Computed values

compound	space group	system	method	remark	calculated direct band gap [eV]	lab value
TiSiC2	Cm	+1.6% biaxial strain in the (001) plane	HSEsol	-	1.642	-
Cd4SSe2Te	P3m1, No. 156	-	DFT-HSE06	-	0.630	-
ordered GaAs0.8Sb0.2	Cm, No. 8	under uniaxial strain of +4.5% in the [010] direction	GLLB-SC	-	0.403	-
ZnS	P3m1	-3.6% uniaxial strain along [0001]	DFT-PBEsol	-	2.018	unstrained ZnS (β, F-43m): band gap = 3.66 eV
BaSrZr2O6	P4/mmm, No. 123	-	HSE06@PBE	-	5.391	-
Cd4Zn2Se3Te3	Cm	-	HSE06@PBE	-	1.171	-
ordered Si0.25Ge0.75O2	Immm, No. 71	at 6 GPa	DFT-PBEsol	-	2.555	-
Li2TaNbO6	R-3	-	LAK	-	3.605	-
HfNI	-	sheet, +2% biaxial strain in its plane	HSEsol	-	2.961	-
Lu2Si2O7 (lutetium pyrosilicate)	C2/m, No. 12	-	DFT-r2SCAN	-	5.306	optical gap = 7.15 eV (10 K, exciton peak in synchrotron VUV luminescence excitation)
Mg2TlInH6	P4/mmm	+1.2% biaxial strain in the (100) plane	HSE06@PBE	-	2.501	-
WMoTe4	-	sheet, +1.6% biaxial strain in its plane	DFT-PBE	doubtful: the k-points may have missed a band edge, or a crossing of bands	0.918	-
TiSiO4 (titanium orthosilicate)	Cmmm, No. 65	cell parameters taken from SnSiO4	PBEsol0	-	3.313	-
CsSnClI2	P4/mmm, No. 123	at 2 GPa	DFT-PBE	doubtful: the gap is so narrow that the bands may be crossed or inverted	0.040	-
rutile TiO2	P42/mnm	-0.8% uniaxial strain along [001]	PBE+D3(BJ)-ATM	-	1.885	unstrained TiO2 (rutile, P42/mnm): smallest direct gap = 3.2 eV
InNbO4	I-4m2	at 15 GPa	rSCAN	-	2.982	-